- InB3N4 (P-43m): DD-RSH-CAM calculated energy gap 5.2 eV
- Pt5W (P-62m, No. 189): r2SCAN bulk elastic modulus 294 GPa
- Br4Cs2Pb (C2/m, No. 12): HSE06 calculated energy gap 3.7 eV
- BaO3Zn2 (Immm, No. 71): MACE-MPA-0 (machine-learned potential) (remark: without LO-TO splitting) maximum zone-center phonon frequency (no LO-TO splitting) 481 1/cm
- wurtzite magnesium telluride, uniaxially strained by -1% along [11-20]: HSE06 mean atomic volume 34 A^3/atom; vs measured: unstrained MgTe (P63mc): volume = 33.00 Å³/atom (diffraction)
- AuY3Zn2 (P-3m1, No. 164): r2SCAN mean atomic volume 23 A^3/atom
- AuCa2Pt (Fm-3m, No. 225): HSE06 mean density of states in a window of roughly ±0.2 eV centred on E_F 0.328 states/eV per atom, average Fermi velocity 9.292 10⁵ m/s
- ClI5Rb2Zr (I4mm, No. 107): B3PW91 mean atomic volume 45 A^3/atom
- Ir2Si (Fm-3m, No. 225): PBEsol C44 45.59 GPa, Poisson's ratio (Voigt–Reuss–Hill average) 0.377, longitudinal wave velocity of the polycrystalline aggregate 4.919 km/s, v_t (polycrystal) 2.188 km/s, elastic Debye temperature θ_D 300.4 K
- GeNbTa (Fmmm, No. 69): LDA calculated energy gap 0.0 eV
- CuTi5 (Cmmm, No. 65), in the V5Cu lattice: PET-MAD-S 1.6 (machine-learned potential) (remark: without LO-TO splitting) maximum zone-center phonon frequency (no LO-TO splitting) 335 1/cm
- Mg2O3Zn (P-3m1, No. 164): DD-r²SCANH calculated minimum direct band gap 6.675 eV
- Co4Pt5 (I4/mmm, No. 139): PBEsol mean density of states in a window of roughly ±0.2 eV centred on E_F 0.971 states/eV per atom, spin polarization near E_F -44.18 %, G_H 105.3 GPa, E_VRH 277.1 GPa, C11 401.8 GPa, C12 127.0 GPa
- CuO2Sr (P4/mmm, No. 123), in the CaCuO2 lattice: r2SCAN average distance from each atom to its closest neighbor 2.059 angstrom, mean distance d_avg of the 8 nearest atoms from the Sr site 2.485 angstrom
- SSb2Sc3 (P-3m1, No. 164): MACE-MPA-0 (machine-learned potential) (remark: without LO-TO splitting) maximum zone-center phonon frequency (no LO-TO splitting) 230 1/cm
- BGa3Sb4 (R3m, No. 160): AM05 mean density of states in a window of roughly ±0.2 eV centred on E_F 0.038 states/eV per atom